Simulation summary

| Compound | Symmetry | Case | experiment | Theory | Volume [Å³/atom] |
|---|---|---|---|---|---|
| BaPt4Au | P-6m2 | - | - | r2SCAN+D3(BJ)-ATM | 20 |
| ThSi2-type erbium disilicide | - | - | - | DFT (PBEsol) | 18 |
| InCl2Br | Cm | - | - | vdW-DF-cx | 28 |
| Be2ZnCdSe4 | I-4 | - | - | hybrid DFT (HSE06) | 21 |
| Cd2SrRb2S4 | C2/m | +1% biaxial strain in the (001) plane | - | r2SCAN+D3(BJ) | 29 |
| In2Sb2TeS3Se2 | Pm | - | - | r2SCAN+D3(BJ) | 28 |
| WPd2 | Immm | +3% biaxial strain in the (001) plane | - | HSEsol | 15 |
| Sn2Cu2Ni3Co | Fmmm | at 3 GPa | - | WC | 13 |
| cubic antiperovskite Ca3GeO | Pm-3m | at 4 GPa | Ca3GeO (Pm-3m) at ambient pressure: volume 21.14 Å³/atom (diffraction) | BLYP | 21 |
| BiVNbTi | I4/mmm | - | - | hybrid DFT (HSE06) | 18 |
| YSc2InN4 | P-42m | - | - | DFT (r2SCAN) | 16 |
| La6LuScO2 | Fm-3m | +1% biaxial strain in the (001) plane | - | r2SCAN+D3(BJ) | 27 |
| PbHfO3 (lead hafnate) | R3m | at 5 GPa | PbHfO3 (Pbam) at ambient pressure: volume 14.10 Å³/atom (100 K, diffraction) | PET-MAD-S 1.6 (machine-learned potential) | 14 |
| SnZnCu2SeSTe2 | Cm | - | - | DFT (PBEsol) | 24 |
| SnCdPbTe3 | Imm2 | - | - | HSEsol | 30 |
| PbSiO4 | I-4 | - | - | hybrid DFT (HSE06) | 19 |